Simulation summary

PET-OMAD-S (machine-learned potential) predicts that sphalerite-type CdTe (biaxially strained by +3% in the (001) plane) has an atomic volume of 34.8 Å^3/atom. Experiment gives unstrained CdTe (F-43m) a volume of 34.01 Å³/atom (diffraction).